Q: What does PET-OMat-S (machine-learned potential) give for PbGe$_3$ [#12] (remark: without LO-TO splitting)?
A: The highest optical phonon frequency at Γ is 251 cm⁻¹.

Task: estimate the CHGNet 0.3.0+D3(BJ) (machine-learned potential) result for ZrSe$_2$ [#164] (remark: without LO-TO splitting).
Answer: highest optical phonon frequency at Γ 193 cm⁻¹

Q: What does PBE+D3(BJ) give for hcp Ag [#194] (remark: without LO-TO splitting)?
A: The highest optical phonon frequency at Γ is 185 cm⁻¹.

Q: What does GGA-PBEsol give for GaAlNSb [#156] (remark: without LO-TO splitting)?
A: The highest optical phonon frequency at Γ is 613 cm⁻¹.

Q: What does PET-OMat-S+D3(BJ) (machine-learned potential) give for GaAlNP [#156] (-3% (0001) biaxial strain, out-of-plane dimension fixed) (remark: without LO-TO splitting)?
A: The highest optical phonon frequency at Γ is 706 cm⁻¹.

Task: estimate the GGA-PBEsol result for rock-salt LaSb [Fm-3m] (remark: without LO-TO splitting).
Answer: highest optical phonon frequency at Γ 132 cm⁻¹

Task: estimate the MACE-MPA-0 (machine-learned potential) result for SrPbZrTiO$_6$ [#99] (remark: without LO-TO splitting).
Answer: highest optical phonon frequency at Γ 813 cm⁻¹

Q: What does SevenNet-0 (machine-learned potential) give for HgZnSSe [#25] (remark: without LO-TO splitting)?
A: The highest optical phonon frequency at Γ is 228 cm⁻¹.

Task: estimate the PBE+D3(BJ) result for t-Te (+1.5% (10$\bar{1}$0) biaxial strain, out-of-plane dimension fixed) (remark: without LO-TO splitting).
Answer: highest optical phonon frequency at Γ 126 cm⁻¹
In the lab, unstrained Te (P3221) shows a highest zone-centre phonon of 142 cm⁻¹ (Raman).

Q: What does GGA-PBEsol give for B2 AuMg [Pm-3m] (remark: without LO-TO splitting)?
A: The highest optical phonon frequency at Γ is 206 cm⁻¹.

Q: What does PET-OMat-S (machine-learned potential) give for an isolated sheet of BiSbS$_3$ (biaxially strained in plane by +1.6%) (remark: without LO-TO splitting)?
A: The highest optical phonon frequency at Γ is 252 cm⁻¹.

Task: estimate the SevenNet-l3i5 (machine-learned potential) result for YPb$_2$BiO$_6$ [#225] (remark: without LO-TO splitting).
Answer: highest optical phonon frequency at Γ 730 cm⁻¹

Task: estimate the GGA-PBE result for an isolated sheet of SnSSe (remark: without LO-TO splitting).
Answer: highest optical phonon frequency at Γ 321 cm⁻¹

Q: What does GGA-PBE give for Fe$_2$CoPd [#123] (remark: without LO-TO splitting)?
A: The highest optical phonon frequency at Γ is 252 cm⁻¹.

Task: estimate the GGA-PBE result for CaLaBi2O6 [Fm-3m] (remark: without LO-TO splitting).
Answer: highest optical phonon frequency at Γ 586 cm⁻¹

Task: estimate the GGA-PBEsol result for SnGe2SiO8 [P2/m] (+1% biaxial strain in the (001) plane, other dimensions held) (remark: without LO-TO splitting).
Answer: highest optical phonon frequency at Γ 821 cm⁻¹